First-principles data

TiZrBa$_{2}$O$_{6}$ [Amm2], under biaxial strain of -1.5% in the (001) plane
functional: rigid-ion Morse (force field)
remark: doubtful
E(ε) − E(0): 6.805 meV atom⁻¹
average in-plane stress (σ$_{xx}$ + σ$_{yy}$)/2 (tensile > 0): -5.362 GPa

InBP$_{2}$ [R3m], under biaxial strain of -3% in the (10$\bar{1}$0) plane
functional: PBE
electronic density of states near the Fermi level (within about 0.2 eV): 0.085 states/eV per atom
E(ε) − E(0): 19.49 meV atom⁻¹
average in-plane stress (σ$_{xx}$ + σ$_{yy}$)/2 (tensile > 0): -5.608 GPa

SnSi$_{2}$Ge$_{3}$ [Cm], Cm ordered phase
functional: r2SCAN
E$_{f}$: 0.06 eV per atom

PdTeSe [P3m1], under biaxial strain of -1.5% in the (0001) plane
functional: PBE
electronic density of states near the Fermi level (within about 0.2 eV): 0.460 states/eV per atom

w-BN [P6$_{3}$mc]
functional: rVV10
volume per atom: 6.0 Å^3/atom
measured: BN (F-43m): volume 5.91 Å³/atom (diffraction)

WTiO$_{5}$ [I4mm], using the SnWO$_{5}$ cell parameters
functional: PBE
remark: doubtful
electron band mass: 0.41 m0

In3Ga2AsN6 [P3m1]
functional: PET-OMAD-S (machine-learned potential)
shear modulus (VRH average): 45.64 GPa
VRH-averaged elastic modulus E: 123.2 GPa
C$_{11}$: 200.2 GPa
C$_{12}$: 131.3 GPa
C$_{13}$: 84.72 GPa
C$_{33}$: 225.6 GPa

β-InSe [P63/mmc]
functional: PBE0
theoretical E$_{g}$: 1.78 eV
measured: band gap 1.27 eV (300 K, optical absorption)

Zr3NbC4 [R-3m], +1% biaxial strain in the (0001) plane
functional: PBEsol
electronic density of states near the Fermi level (within about 0.2 eV): 0.274 states/eV per atom
E(ε) − E(0): 3.853 meV atom⁻¹
average in-plane stress (σ$_{xx}$ + σ$_{yy}$)/2 (tensile > 0): 5.140 GPa

InAlO3 [Pm-3m]
functional: PW91
electronic density of states near the Fermi level (within about 0.2 eV): 0.229 states/eV per atom

monoclinic Ga$_{2}$O$_{3}$
functional: HSE06@PBE
theoretical E$_{g}$: 4.01 eV
measured: band gap 4.8 eV

Ni$_{2}$CoMn [Pmmm], under biaxial strain of -1.6% in the (001) plane
functional: PBEsol
remark: not the ground state
perpendicular strain ε$_{⊥}$ along the (001) normal: 0.873 %